DFT results

| crystal | space group | case | measured | functional | remark | result |
|---|---|---|---|---|---|---|
| ordered Cd<sub>0.4</sub>Zn<sub>0.6</sub>S<sub>0.8</sub>Se<sub>0.2</sub> | R3m | -3.6% isotropic strain within the (0001) plane | - | Stillinger-Weber (force field) | - | strain energy E<sub>s</sub> 25.51 meV per atom; mean in-plane stress σ<sub>∥</sub> (positive = tensile) -5.092 GPa |
| AlN | - | under uniaxial strain of +1% in the [11-20] direction | AlN (F-43m): highest zone-centre phonon = 646 cm⁻¹ (film, infrared spectroscopic ellipsometry) | GGA-PBEsol | without LO-TO splitting | top zone-centre optical mode 712 cm-1 |
| WReS4 | - | sheet, +2% biaxial strain in its plane | - | GGA-PBE | - | mean density of states in a window of roughly ±0.2 eV centred on E<sub>F</sub> 0.551 states/eV per atom; strain energy E<sub>s</sub> 6.133 meV per atom; mean in-plane stress (σ<sub>xx</sub> + σ<sub>yy</sub>)/2 (negative in compression) 1.489 N/m |
| La3Ga2Al2Cl | Cm | - | - | GGA-PBEsol | - | mean density of states in a window of roughly ±0.4 eV centred on E<sub>F</sub> 0.436 states/eV per atom |
| ZrSnO<sub>4</sub> | C2 | +1.5% isotropic strain within the (001) plane | - | r²SCAN | - | average volume per atom 25.4 Å^3/atom |
| Mg<sub>4</sub>WSiO<sub>8</sub> | P3m1 | - | - | PET-OMat-S (machine-learned potential) | - | C<sub>11</sub> 110.7 GPa; C<sub>12</sub> 99.04 GPa; C<sub>13</sub> 62.35 GPa; C<sub>33</sub> 287.2 GPa; C<sub>44</sub> -47.32 GPa |
| Na<sub>3</sub>Bi<sub>2</sub> | C2/c | - | - | GGA-PBEsol | - | mean density of states in a window of roughly ±0.2 eV centred on E<sub>F</sub> 0.293 states/eV per atom |
| BaCuF<sub>4</sub> | Cmc2<sub>1</sub> | under uniaxial strain of -2% in the [100] direction | unstrained BaCuF4 (Cmc21): volume = 14.46 Å³/atom (diffraction) | GGA-PBEsol | - | average volume per atom 14.1 Å^3/atom |
| ordered GeSe<sub>0.4</sub>Te<sub>0.6</sub> | R-3m | at 1.5 gigapascals | - | HSE | - | calculated minimum direct band gap 0.433 eV |
| BaAg2ZrTe4 | Cmm2 | +1% uniaxial strain along [010] | - | GGA-PBE | - | directionally averaged hole effective mass (harmonic mean) 0.581 m₀; strain energy E<sub>s</sub> 0.537 meV per atom; longitudinal stress in uniaxial tension (+) or compression (−) 0.535 GPa |
| TiO2 | P3121 | +1.2% biaxial strain in the (0001) plane | unstrained TiO2 (rutile, P42/mnm): density = 4.245 g/cm³ | GGA-PBEsol | - | cell length a 5.781 Å; length of lattice vector c 6.174 Å; ρ<sub>calc</sub> 2.227 g/cm^3; average nearest-neighbor distance ⟨d<sub>NN</sub>⟩ 1.811 Å; d<sub>min</sub>(Ti–first shell) 1.811 Å; largest Ti–ligand distance in the first coordination shell 1.811 Å |
| ordered Hg<sub>0.5</sub>Zn<sub>0.5</sub>Se<sub>0.5</sub>Te<sub>0.5</sub> | R3m | under uniaxial strain of -3% in the [0001] direction | - | GGA-PBE | - | strain energy E<sub>s</sub> 5.461 meV per atom; longitudinal stress in uniaxial tension (+) or compression (−) -1.913 GPa |
| BAlP2 | P-4m2 | +3% shear strain between [110] and [001] | - | GGA-PBE | - | calculated energy band gap 0.65 eV |
| ordered Ta<sub>0.5</sub>Nb<sub>0.5</sub>C | P-6 | constrained to the TaNbN<sub>2</sub> lattice | - | GGA-PBE | - | average nearest-neighbor distance ⟨d<sub>NN</sub>⟩ 2.130 Å; average nearest-neighbor distance at the 5-coordinate C site 2.150 Å |
| PbZrO3 | P4mm | +1.2% biaxial strain in the (100) plane | - | r²SCAN | - | strain energy E<sub>s</sub> 3.012 meV per atom; mean in-plane stress σ<sub>∥</sub> (positive = tensile) 2.638 GPa |
| fluorite-type CoSi<sub>2</sub> | - | at 12 gigapascals | CoSi2 (Fm-3m) at ambient pressure: a = 5.365 Å; CoSi2 (cubic, Fm-3m) at ambient pressure: density = 4.9 g/cm³ (298 K) | GGA-PBEsol | - | cell length a 5.215 Å; ρ<sub>calc</sub> 5.389 g/cm^3; average nearest-neighbor distance ⟨d<sub>NN</sub>⟩ 2.258 Å; d<sub>min</sub>(Si–first shell) 2.258 Å; largest Si–ligand distance in the first coordination shell 2.258 Å; volume strain ε<sub>V</sub> -5.304 % |